Simulation summary

| Compound | Symmetry | System | measured | Method | Remark | Result |
|---|---|---|---|---|---|---|
| orthorhombic O$_4$TiV | Cmcm | - | - | PBE | - | density of states N(E) averaged over approximately E$_F$ ± 0.4 eV 0.440 states/eV per atom; spin polarisation of the electronic states near the Fermi level 57.04 % |
| monoclinic As$_4$Ga$_3$In$_3$P$_2$ | P2 | substitutional silicon impurity at the phosphorus site, 1-in-4 replacement | - | SCAN | doubtful: it includes the strain energy of another functional's geometry | ΔE$_{sub}$ 1.7 eV |
| monoclinic ordered Ga$_{0.5}$Al$_{0.5}$As | Cm | (010) face, film thickness 8.0 Å | - | PBEsol | - | electron affinity χ 3.9 eV |
| GeBi2Te4 | R3m | sheet, 2 layers | - | rVV10 | doubtful | work function φ 5.5 eV |
| rhombohedral Be$_3$S$_2$Se$_2$Zn | R3m | - | - | PBEsol | - | atomic volume 17 Å³/atom |
| Rb2LiAu3 | P-3m1 | - | - | r2SCAN+SOC | doubtful: the gap is so narrow that the bands may be inverted | directionally averaged hole effective mass (harmonic mean) 0.679 m0 |
| tetragonal InN$_3$ScY | I4mm | - | - | SevenNet-l3i5 (machine-learned potential) | - | K$_0$ 155 GPa |
| triclinic ordered ZnSn$_{0.5}$Si$_{0.25}$Ge$_{0.25}$N$_2$ | P1 | - | - | LDA | - | conduction-band effective mass 0.18 m0 |
| monoclinic As$_3$BrI$_2$Nb$_3$ | Cm | - | - | PBE | - | heat of formation -0.3 eV per atom |
| β-GaAlO3 | C2/m | (100) surface, 11.9 Å film | GaAlO3 (alloy, R-3c): band gap = 6.45 eV (film, XPS energy-loss onset) | HSE06@PBE | - | calculated band gap 4.8 eV |
| cubic perovskite barium zirconate | - | - | band gap = 5.0 eV (perovskite, powder, optical spectroscopy) | HSEsol | - | calculated band gap 4.7 eV |
| tetragonal Ag$_4$GaLi$_2$Zn | P4/mmm | - | - | SevenNet-0 (machine-learned potential) | - | atomic volume 16 Å³/atom |